Computed values

BaSr₂Ca₃ in P4/mmm, neutral v_Ba, 24-atom cell / r2SCAN-L / density of states within about 0.4 eV of the Fermi level: 1.506 states/eV per atom
ScPt₅P in P4/mmm, neutral Pt_Sc, 28-atom cell / r2SCAN / density of states within about 0.4 eV of the Fermi level: 0.413 states/eV per atom
MnCo₂CuN in P2/m, Zn_Cu, 1 in 6 / PBEsol / substitution energy: -0.7 eV
Cr in Im-3m, (311) surface, 3.8 Å film / MS1 (remark: doubtful: it includes the strain energy of another functional's geometry) / surface energy: 3.0 J/m²; vs measured: Cr (Im-3m): mean surface energy = 2.3 J/m² (solid-vapor, at the melting point)
NbMoS₃Se in Pm, two-dimensional crystal, 2 layers / r2SCAN / density of states within about 0.2 eV of the Fermi level: 0.524 states/eV per atom
sodium hexafluorovanadate(III) in P2₁/c / r2SCAN / lattice constant a: 5.451 Å / lattice constant b: 5.726 Å / lattice constant c: 9.531 Å / β of the conventional cell: 124.1 °; vs measured: a = 5.513, b = 5.721 Å (diffraction, on the paper's own axes)
Zr₂TiAl₃ in P6₃/mmc, (10-10) slab, 14.0 Å film / BEEF-vdW (remark: doubtful: it includes the strain energy of another functional's geometry) / surface energy: 1.7 J/m²
PtPdCu₆ in P4/mmm, neutral v_Pd, 32-atom cell / PBEsol / density of states within about 0.4 eV of the Fermi level: 0.409 states/eV per atom
Y₆NiBr₁₀ in P-1 / LDA / theoretical band gap: 0.5 eV
RbIrTe₂ in R-3m, Ru_Ir, 1 in 7 / HSE06 / theoretical gap between filled and empty levels: 0.851 eV / net spin moment of the cell: 0.993 μB / largest spin moment on one atom: 0.873 μB
NaGaAs in C2/m, (001) slab, 21.3 Å film / rVV10 / theoretical smallest direct gap: 0.477 eV
zircon-type yttrium chromate(V), (110) slab, 5.0 Å film / HSE06 / magnetic moment: 0.2 μB per atom
Li₂CdSb in Fm-3m, (110) slab, 7.1 Å film / PBEsol / density of states within about 0.2 eV of the Fermi level: 0.318 states/eV per atom
Fe₆AlGe in P-6m2, neutral Ge_Fe (site 2 of 2), 24-atom cell / vdW-DF-cx / density of states within about 0.4 eV of the Fermi level: 0.856 states/eV per atom / spin polarisation near the Fermi level: -33.37 % / net spin moment of the cell: 35.36 μB / largest spin moment on one atom: 2.196 μB
CaAu₂GaAl in I-4m2 / HSE06 / theoretical band gap: 0.0 eV
Ag₃Cu, film, in (110) orientation,, about 8 Å thick ({100} on the underlying cubic axes), with Zn for the outermost Ag / HSE12s (remark: doubtful) / density of states within about 0.2 eV of the Fermi level: 0.228 states/eV per atom
Pd₈AuIn₂ in C2/m, (110) slab, 7.7 Å film / PBEsol / density of states within about 0.2 eV of the Fermi level: 0.668 states/eV per atom
MgHfSb in Fmmm / r2SCAN / theoretical band gap: 0.0 eV
ThCr2Si2-type LaCo₂Si₂, neutral v_Si, 25-atom cell, from the pure elements / AM05 (remark: doubtful: it includes the strain energy of another functional's geometry) / formation energy: 3.8 eV
Hf₄GaN₂ in P2₁/m / r2SCAN / lattice constant a: 3.338 Å / lattice constant b: 11.36 Å / lattice constant c: 5.766 Å
MoWSi₃C₅ in Cm / PBEsol / density of states within about 0.4 eV of the Fermi level: 0.407 states/eV per atom / energy of mixing from W2Si3C5 and Mo2Si3C5 in the Imm2 structure: -0.198 meV/atom
Mo₄Al₃ in I4/mmm / PBEsol / density of states within about 0.4 eV of the Fermi level: 0.542 states/eV per atom
Gd₂Au₂Sn in P4/mbm / r2SCAN / density of states within about 0.4 eV of the Fermi level: 0.474 states/eV per atom / spin polarisation near the Fermi level: -6.86 % / largest spin moment on one atom: 7.117 μB
BaCuBi in P-6m2, neutral Bi_Cu, 24-atom cell, from the pure elements / MACE-MPA-0 (machine-learned potential) / formation energy: 0.0 eV